Computed values

LiLuNiSi [F-43m, no. 216] was studied in HSE06, where its calculated smallest direct gap equals 1.251 eV, its G$_{VRH}$ equals 61.62 GPa, its Hill-averaged Young's modulus equals 155.1 GPa, its C11 equals 185.0 GPa, its C12 equals 68.03 GPa and its C44 equals 63.81 GPa. Within r²SCAN+D3(BJ), C$_{5}$H$_{4}$N$_{2}$O$_{3}$S$_{2}$ [P-1, no. 2] is found to have a volume of 11 Å³/atom. As measured, C5H4N2O3S2 (P-1) has a volume of 11.38 Å³/atom (293 K, diffraction). ordered Si$_{0.75}$Ge$_{0.25}$C [Cm, no. 8] (Cm ordering, 33% unlike pairs) was studied in GFN1-xTB (tight binding), where its volume equals 12 Å³/atom. HfMgTi$_{2}$Sb$_{2}$ [I4mm, no. 107] was studied in LDA (remark: doubtful: the average over energy may be far from the value at the Fermi level itself, and can even change the other way), where its density of electronic states g(E) within roughly 0.2 eV on either side of the Fermi level equals 0.921 states/eV per atom. Within MEAM (force field), WNi$_{8}$ [I4/mmm, no. 139] is found to have a G$_{VRH}$ of 98.56 GPa, a Hill-averaged Young's modulus of 259.1 GPa, a C11 of 391.0 GPa, a C12 of 116.6 GPa, a C13 of 196.2 GPa and a C33 of 296.0 GPa. Within rVV10, CO$_{2}$ [P4$_{2}$/mnm, no. 136] (at a pressure of 1.5 GPa) is found to have a G$_{VRH}$ of 7.20 GPa, a Hill-averaged Young's modulus of 19.28 GPa, a C11 of 22.27 GPa, a C12 of 18.79 GPa and a C13 of 17.28 GPa. In the lab, CO2 (solid, Pa-3) at ambient pressure shows a Young's modulus of 13.12 GPa (80 K). SrAuGe$_{3}$ [I4mm, no. 107] was studied in LDA, where its volume equals 21 Å³/atom. WHf$_{2}$SSe$_{5}$ [Cm, no. 8] (lattice fixed to that of VHf$_{2}$SSe$_{5}$) was studied in rev-vdW-DF2, where its density of electronic states g(E) within roughly 0.2 eV on either side of the Fermi level equals 0.487 states/eV per atom.